First-principles data

SnPbS2 (P4/mmm)
functional: DFT-LDA
mean atomic volume: 23.8 A^3/atom

CdHg3Se2Te2 (Cmm2)
functional: MACE-MPA-0 (machine-learned potential)
mean atomic volume: 33.9 A^3/atom

monoclinic lead tin sulfide Pb2SnS3 (P21/m)
functional: DFT (PBE)
mean atomic volume: 26.5 A^3/atom

IrO2 (P42/mnm)
functional: DFT (PBE)
mean atomic volume: 11.0 A^3/atom
experimental value: volume 10.68 Å³/atom (diffraction)